Simulation summary

compound & symmetry & system & functional & remark & result & observed \\
\hline
ordered Mg₀.₅Hg₀.₅S & - & (010) surface slab, roughly 9 angstroms thick, using the ordered phase's crystallographic axes, outermost mercury atoms replaced by lead & HSE & - & E_vac − E_CBM 4.56 eV & - \\
TiAg₂Li₂S₄ & #121 & - & RS-DDH & - & calculated max. energy gap near EF 2.905 eV; calculated occupied-unoccupied gap 2.905 eV & - \\
Zr₃SSe₅ & #157 & freestanding sheet, 1L nanosheet & HSE06+D3 & - & E_vac − E_CBM 5.00 eV & - \\
HfTiIr4Zn2 & P4/mmm & Zr substituting for Ti, 1 in 4 & r²SCAN & - & cell length a 4.384 Å; unit-cell parameter c 6.213 Å; average of the 8 shortest interatomic distances from the doping site 2.716 Å; ΔV_atom/V_atom 1.350 % & - \\
(1 0 0) InTa₂Se₂S₂ surface & #44 & 6.8 Å thick & GGA-PBEsol & doubtful & E_vac − EF 4.44 eV & - \\
CuSiO₃ (copper metasilicate) & #51 & - & r2SCAN+D3(BJ) & not the ground state & cell length a 8.597 Å; b 2.829 Å; unit-cell parameter c 4.623 Å & a = 8.774, b = 2.833, c = 4.636 Å (orthorhombic, CuGeO3 type, powder, standard setting, X-ray diffraction, on the paper's own axes) \\
Al₆GaAs₆Sb & #8 & Hᵢ[0], 42-atom supercell, referenced to the pure elements & r²SCAN & - & defect formation enthalpy ΔHf 1.80 eV & - \\
IrFe₂Ti & #216 & Ag_Ir, 1-in-8 replacement & GGA-PBEsol & - & electronic density of states near the Fermi level (within about 0.4 eV) 0.598 states/eV per atom; spin polarization near EF -20.89 %; total spin moment per cell 37.19 μ_B; maximum atom-resolved spin moment 2.883 μ_B & - \\
SnRhHf & #190 & Sn_Rh[0] (9-fold site), 36 atoms/cell & r²SCAN & - & mean radial displacement of the defect's first coordination shell (positive outward) 0.139 Å; largest host-atom relaxation distance 0.196 Å & - \\
(0001) NiFe₃ surface & #166 & 4.0 Å thick & GGA-PBEsol & - & surface energy σ 2.87 J/m2 & - \\
Hf6GaBi2 & P-62m & neutral Hf vacancy (12-fold site), 27-atom cell, from the pure elements & r²SCAN & - & defect formation enthalpy ΔHf 2.09 eV & - \\
(101̄0) Mn₂Ge surface & #194 & 7.1 Å thick & GGA-PBEsol & - & surface energy σ 2.02 J/m2 & - \\
PdNiAu6 & I4/mmm & (100) surface, 4.0 Å film & HISS & - & calculated band gap 0.00 eV & - \\
Zn₄Au₂Mg₃ & #12 & Hg_Zn (next to 2 Au, 6 Mg and 2 Zn), 1-in-16 replacement & vdW-DF3-opt1 & doubtful: it includes the strain energy of another functional's geometry & energy of substitution 0.00 eV & - \\
(0 1 0) PtGeTe surface & #29 & 12.6 Å thick & r2SCAN-L & - & E_vac − E_CBM 4.98 eV & - \\
BiCo₂Nb₆Sb & #6 & - & r²SCAN & - & average volume per atom 18.2 A^3/atom & - \\